Simulation summary

With HSE06@PBE, we obtain for HgNa2O2 (space group I4/mmm, tetragonal) (-4.5% biaxial strain in the (001) plane) a calculated minimum vertical band gap of 3.009 eV.
With r²SCAN, we obtain for Si2Sr (space group P-3m1, trigonal) a formation energy from the elements of -0.4 eV/atom. Experiment gives Si2Sr (I41/amd) a formation enthalpy of -120.9 kJ/mol (298 K, Knudsen effusion mass spectrometry and weight loss).
Calculations on C2TaTi (space group P4/mmm, tetragonal) with r²SCAN yield an electron-phonon resistivity at 300 K of 15 μΩ-cm.
Calculations on NiAs-type IrSn (space group P63/mmc) (-1.6% biaxial strain in the (0001) plane) with GGA-PBEsol yield an εzz (z normal to the (0001) plane) of 1.408 %.